Calculated properties

- ordered TiIn0.5Al1.5 in Cmmm: hybrid DFT (HSE06) computed energy band gap 0.00 eV
- molybdenum phosphide (MoP) in I41md: vdW-DF-cx computed energy band gap 0.00 eV [experiment: MoP (P-6m2): band gap = 0 eV (a metal, no gap)]
- LiAgZnIn in F-43m: HSE12 mean atomic volume 17.3 Å³ per atom
- GaAlAsN in Pmc21: DFT (PBEsol) K_0 114 GPa